At the LDA level, ZrTiAg₈ (C2/m) shows a volume of 16.5 Å³/atom.
At the LDA level, Co₃Pt₂PdNi₂ (Pmmm) (uniaxial strain ∥ [001]: +2.4%) shows a density of states within about 0.2 eV of the Fermi level of 1.268 states/eV per atom, a spin polarisation near the Fermi level of -68.23 % and a largest spin moment on one atom of 1.905 μB.
At the r2SCAN level, LuScTa₂O₈ (P2) (+1.5% (100) biaxial strain) shows a volume of 12.3 Å³/atom.
At the SevenNet-l3i5 (machine-learned potential) level, Cu₅AuAgIn₅ (Cm) shows a lowest optical phonon at the zone centre (negative if imaginary) of 28.65 cm⁻¹.
According to PBEsol, Ti₈C₂N₃ (C2/m) (at p = 12 GPa) has a volume of 11.0 Å³/atom.
According to PET-OMat-S (machine-learned potential), NdMgPO (R3̄m) has a volume of 19.2 Å³/atom.
According to N12, CaMn2Sb2 (P-3m1) (remark: not the ground state) has a volume of 21.7 Å³/atom.
At the HSE06 level, Pd₂CuIn (Fm3̄m) shows a density of states within about 0.2 eV of the Fermi level of 0.317 states/eV per atom and a mean Fermi velocity of 10.24 10⁵ m/s.
At the PBEsol level, HfZr₂GeO₈ (Cmmm) shows a volume of 11.8 Å³/atom.
At the HSE06 level, Ni₅B₂ (Cmmm) (ferromagnetic) shows a density of states within about 0.4 eV of the Fermi level of 0.251 states/eV per atom, a spin polarisation near the Fermi level of -16.26 % and a largest spin moment on one atom of 0.983 μB.
Measurements on SnNb2O6 (C2/c) find a volume of 12.87 Å³/atom (diffraction). According to mBEEF, tin niobate (C2/c) has a volume of 13.2 Å³/atom.
At the PBEsol level, Ti₄RuAu (P4/mmm) (uniaxial strain ∥ [001]: +1.2%) (remark: doubtful) shows an energy relative to the unstrained cell of 0.540 meV/atom.
At the PBEsol level, Zr₄Ir₄Si₃Ge (Pm) (uniaxial strain ∥ [100]: -3%) shows a density of states within about 0.4 eV of the Fermi level of 0.542 states/eV per atom, an energy relative to the unstrained cell of 11.95 meV/atom and a uniaxial stress, positive in tension of -8.022 GPa.
According to optB88-vdW, RuPt (Pmma) has a density of states within about 0.4 eV of the Fermi level of 1.483 states/eV per atom.
At the r2SCAN level, Pb₈SSe₇ (P6̄m2) shows a computed smallest direct gap of 1.465 eV.
According to MS1, AgPd₂Sn₄ (R3̄m) (in the unit cell of AgCu₂Sn₄) (remark: doubtful) has a density of states within about 0.2 eV of the Fermi level of 0.330 states/eV per atom.